Simulation summary

When CuS₂C₂O₆F₆ (P-1) is calculated with DFT-LDA, the net spin moment is 0.00 μB/atom.
We ran DFT (PBEsol) on Zr₃TiC₂Ga₂ (P3m1) and found that its E_f is -0.78 eV/atom.
We ran PET-OMat-S+D3(BJ) (machine-learned potential) on Ba₆SSe₃Te₂ (C2/m) ((100) plane strained biaxially by -2.4%) and found that its elastic strain energy is 14.25 meV per atom and its average in-plane stress (σ_xx + σ_yy)/2 (tensile > 0) is -2.704 GPa.
We ran rSCAN on Ga₂Al₂As₃Sb (P3m1) and found that its theoretical E_g is 0.34 eV.
When MnAg₃ (Pm-3m) is calculated with SevenNet-l3i5 (machine-learned potential) (remark: not the ground state), the E_f is 0.16 eV/atom.
We ran GFN1-xTB (tight binding) on WZ InAs (uniaxially strained by +3% along [0001], zero transverse strain) and found that its elastic strain energy is 6.952 meV per atom and its axial stress under uniaxial loading (tensile positive) is 2.598 GPa.
We ran rVV10 on C₅H₈BrIN₂OSe (P-1) (remark: doubtful) and found that its directionally averaged hole effective mass (harmonic mean) is 3.684 m_e.
When Ti4SiC2N3 (R3m) is calculated with r2SCAN meta-GGA, the density of states within about 0.2 eV of the Fermi energy is 0.364 states/eV per atom.
When Mo₄GaGeC₂ (P-6m2) is calculated with DFT (PBEsol), the average volume per atom is 13.1 Å^3/atom.
We ran MACE-MPA-0 (machine-learned potential) on Sn₅Ge₂Pb₃ (R3m) and found that its Voigt–Reuss–Hill shear modulus is 8.99 GPa, its polycrystalline Young's modulus (Hill) is 24.78 GPa, its elastic stiffness coefficient c11 is 45.43 GPa, its elastic stiffness coefficient c12 is 27.93 GPa, its elastic stiffness coefficient c13 is 26.16 GPa and its elastic stiffness coefficient c33 is 54.73 GPa.
When MnFe₅Cd₄ (P4/mmm) is calculated with DFT (PBEsol), the average distance from the Cd site to its first coordination shell is 2.857 Å.
We ran MACE-MPA-0 (machine-learned potential) on A15 Nb₃Sn (uniaxially strained by +2.4% along [001]) and found that its average volume per atom is 19.2 Å^3/atom. Measurements on unstrained Nb3Sn (Pm-3n) find a volume of 18.49 Å³/atom (diffraction).